Computed values

With PBE, we obtain for Pb3ZrNb2O9 (space group Cmm2) a density of 8.224 g/cm³, a mean distance to the nearest neighbour of 2.149 Å, a lattice constant a of 5.891 Å, a lattice constant b of 17.39 Å, a lattice constant c of 4.109 Å and a mean distance from the Nb site to its first shell of neighbours of 2.014 Å.
With PBE, we obtain for hercynite (iron aluminate) (-2% uniaxial strain along [110]) a volume of 10 Å³/atom. Experiment gives unstrained FeAl2O4 (Fd-3m) a volume of 9.69 Å³/atom (diffraction).
Calculations on bcc niobium (at 4 GPa) with SCAN yield a density of states within about 0.2 eV of the Fermi level of 1.433 states/eV per atom and a mean Fermi velocity of 5.919 10⁵ m/s.
Calculations on Bi2GaTl (space group #123) with PBEsol (remark: doubtful) yield a mean Fermi velocity of 6.406 10⁵ m/s.
Calculations on VSnSe4 (space group P3m1) with LDA (remark: doubtful: it includes the strain energy of another functional's geometry) yield a formation energy of -0.4 eV/atom.
Calculations on cupric oxide (space group #186) with PBEsol yield a formation energy of -0.4 eV/atom. In experiments on CuO (tenorite, C2/c), the formation enthalpy is -157.3 kJ/mol (298 K).
Calculations on RhRu2 (space group #15) (+2.4% uniaxial strain along [001]) with LDA yield a volume of 13 Å³/atom.
Calculations on Zn3Sn5O8 (space group P4mm) with PBE+D3(BJ) yield a volume of 17 Å³/atom.
With PBE, we obtain for Zn12MoW (space group #166) (-4.5% biaxial strain in the (0001) plane) a largest spin moment on one atom of 0.000 μB, an energy relative to the unstrained cell of 56.18 meV/atom and a mean in-plane stress, positive in tension of -13.00 GPa.
With PBEsol, we obtain for NbTaLi2O6 (space group #38) (-0.75% biaxial strain in the (100) plane) a longest distance from Nb to its first shell of neighbours of 1.976 Å and a strain normal to the (100) plane of 0.388 %.
With SevenNet-0+D3(BJ) (machine-learned potential), we obtain for W2S3Se (space group #164) a volume of 18 Å³/atom.
With HSE06@PBE, we obtain for germanium dioxide (space group #15) a theoretical band gap of 5.2 eV. In experiments on GeO2 (amorphous), the optical gap is 5.63 eV.